Calculated properties

crystal	space group	theory	result	measured
Tl2MnF6	P-3m1	r²SCAN+U	calculated band gap 2.76 eV	-
vanadyl molybdate (VMoO5)	P4/n	HSE06+D3	calculated least direct gap 3.25 eV; density 4.13 g/cm³	band gap 1.6 eV (photoacoustic spectroscopy)